Computed values

Compound	Symmetry	Theory	Theoretical bandgap energy [eV]	experimental value
manganese bismuth telluride	#166	DFT-HSE06	1.14	band gap 0.17 eV (single crystal, 30 K, infrared interband onset)
Ge2Pd2Zr	#139	DFT-r2SCAN	0.00	-
MoSi2-type Ni2Ta	-	DFT-r2SCAN	0.00	-
I3Rb2Tl	#164	DFT-r2SCAN	3.58	-